HSE06@PBE run on Al1 Ga1 In2 P4 in Pm, monoclinic, 1 + 1 superlattice finished: computed energy gap = 1.59 eV; vs expt.: Al0.25Ga0.25In0.5P (alloy, F-43m): band gap 2.25 eV (disordered alloy, at direct-indirect crossover composition)
DFT-LDA run on 6R-TaSe2 in R3m finished: computed energy gap = 0.00 eV; vs expt.: TaSe2 (P63/mmc): band gap 0 eV (a metal, no gap)
GGA-PBEsol run on Au1 Ge1 Lu1 in P6_3mc, hexagonal finished: computed energy gap = 0.00 eV
SCAN run on Ge1 Pb1 Si1 Sn1 in Pmm2, orthorhombic, 3 + 3 superlattice finished: computed energy gap = 0.00 eV
DFT-LDA run on Ga1 In1 S2, free-standing 2D crystal finished: computed energy gap = 2.09 eV
GW (G0W0 from PBE) run on Janus SnSSe in P3m1, trigonal finished: computed energy gap = 1.29 eV; vs expt.: SnSSe (alloy, P-3m1): band gap 1.59 eV (nanostructure, diffuse reflectance)
GW (G0W0 from PBE) run on Br3 Cl3 La1 Y1 in P-6, hexagonal, 1 + 1 superlattice (remark: doubtful) finished: computed energy gap = 6.90 eV
LAK run on SrLaPd4Ge4 in P4/mmm, 1 + 1 superlattice finished: computed energy gap = 0.00 eV
GGA-PBE run on I1 P1 Pb1 Sr1, free-standing 2D crystal, two layers, parallel, Pb over I finished: computed energy gap = 0.00 eV
revPBE run on KAgTa2O6 in P4/mmm, 1 + 1 superlattice finished: computed energy gap = 2.08 eV
DFT-LDA run on Ge2 Ni1 Pt1 Zr2 in P-4m2, tetragonal, 2 + 2 superlattice finished: computed energy gap = 0.59 eV
PBE+D3(BJ) run on Al2 Cu1 S4, free-standing 2D crystal, two layers, turned 180°, S over S finished: computed energy gap = 0.00 eV
HSE run on Cd1 O2 Zn1 in Pmc2_1, orthorhombic finished: computed energy gap = 1.57 eV
r²SCAN+SOC run on Th2N2BrCl in P4mm, 1 + 1 superlattice finished: computed energy gap = 2.92 eV
HSE06@PBE run on Sb2 Se1 Te2, free-standing 2D crystal, two layers, parallel, Te over Se finished: computed energy gap = 0.67 eV
GW (G0W0 from PBE) run on Cs1 Rb1 Se1 in P4/nmm, tetragonal, 1 + 1 superlattice finished: computed energy gap = 3.28 eV